We ran r2SCAN+rVV10 on Rb4H4Te2O10·10H2O [P-1] and found that its volume per atom is 10.3 Å³ per atom.
When ScRhTe [F-43m] is calculated with r2SCAN+rVV10, the volume per atom is 20.4 Å³ per atom.
When orthorhombic Li2 O3 Si1 [No. 36] is calculated with r²SCAN, the volume per atom is 9.8 Å³ per atom. Experiment gives it a volume of 9.83 Å³/atom (298 K, diffraction).
We ran r²SCAN on hexagonal Cu9 Mn3 Sb7 Sc2 [No. 174] and found that its volume per atom is 18.1 Å³ per atom.
We ran r2SCAN+U on MgMoF6 [R-3] and found that its volume per atom is 13.3 Å³ per atom.
When orthorhombic Ba1 Pd1 S2 [No. 63] is calculated with r2SCANh, the volume per atom is 25.8 Å³ per atom.
When NaDyTi2O6 [Pmn21] is calculated with r2SCAN+U, the volume per atom is 11.0 Å³ per atom.
We ran r²SCAN on orthorhombic Co1 Fe4 [No. 65] and found that its volume per atom is 11.5 Å³ per atom.
We ran r²SCAN on monoclinic Eu1 I4 Sn1 [No. 10] and found that its volume per atom is 45.0 Å³ per atom.
We ran r²SCAN on monoclinic C3 Nb2 Zr2 [No. 12] and found that its volume per atom is 13.8 Å³ per atom.
When cubic Cs4 F12 Hg3 K1 [No. 229] is calculated with r²SCAN, the volume per atom is 19.9 Å³ per atom.
We ran r2SCAN+rVV10 on orthorhombic Hg1 S2 Sm4 [No. 63] and found that its volume per atom is 26.3 Å³ per atom.
We ran r²SCAN on monoclinic Al3 Fe6 Mn1 [No. 11] and found that its volume per atom is 12.5 Å³ per atom.
When hexagonal Al5 Mn1 [No. 189] is calculated with r²SCAN, the volume per atom is 14.8 Å³ per atom.
We ran r²SCAN on orthorhombic B2 Ta1 W1 [No. 38] and found that its volume per atom is 10.8 Å³ per atom.
When rhombohedral Al3 N1 O3 [No. 166] is calculated with r²SCAN, the volume per atom is 9.1 Å³ per atom.
We ran HSE on Magnéli phase V4O7 and found that its volume per atom is 10.1 Å³ per atom. In the lab, it shows a volume of 10.04 Å³/atom (diffraction).
When tetragonal As4 Hg1 Mg1 Si2 [No. 82] is calculated with r2SCAN+rVV10, the volume per atom is 23.4 Å³ per atom.
We ran HSE on monoclinic B2 Cu2 S1 Se3 [No. 5] and found that its volume per atom is 16.2 Å³ per atom.
When orthorhombic Ba1 Ge2 O5 [No. 64] is calculated with r²SCAN, the volume per atom is 12.3 Å³ per atom.
When stishovite (SiO2) is calculated with r²SCAN, the volume per atom is 7.8 Å³ per atom. As measured, it has a volume of 7.79 Å³/atom (diffraction).
We ran r²SCAN on monoclinic Hf2 N2 Ti1 [No. 12] and found that its volume per atom is 13.0 Å³ per atom.
We ran r²SCAN on hexagonal Hg1 Pb3 Zr5 [No. 193] and found that its volume per atom is 22.8 Å³ per atom.
We ran r²SCAN on orthorhombic Cu2 Pb1 S2 Te1 [No. 36] and found that its volume per atom is 23.7 Å³ per atom.
We ran r2SCAN+U on monoclinic Al1 O4 W1 [No. 12] and found that its volume per atom is 9.9 Å³ per atom. When it is measured, the volume is 9.78 Å³/atom (diffraction).
We ran r2SCAN+U on VB2O4 [Pbcn] and found that its volume per atom is 10.1 Å³ per atom.
We ran r²SCAN on cubic ZrOS and found that its volume per atom is 15.6 Å³ per atom. Measurements on it find a volume of 15.40 Å³/atom (diffraction).
We ran r²SCAN on monoclinic Mn1 Nb8 [No. 12] and found that its volume per atom is 17.5 Å³ per atom.
We ran r²SCAN on monoclinic As1 S5 Sc6 [No. 12] and found that its volume per atom is 18.1 Å³ per atom.
When rock-salt LuBi [Fm-3m] is calculated with r²SCAN, the volume per atom is 29.8 Å³ per atom.
We ran GGA-PBEsol on orthorhombic La1 Mn1 Si2 [No. 63] and found that its volume per atom is 17.9 Å³ per atom. Experimentally, La1 Mn1 Si2 (Cmcm) has a volume of 18.86 Å³/atom (293 K, diffraction).
When LiNd2RuO6 [P21/c] is calculated with r2SCAN+rVV10, the volume per atom is 11.8 Å³ per atom.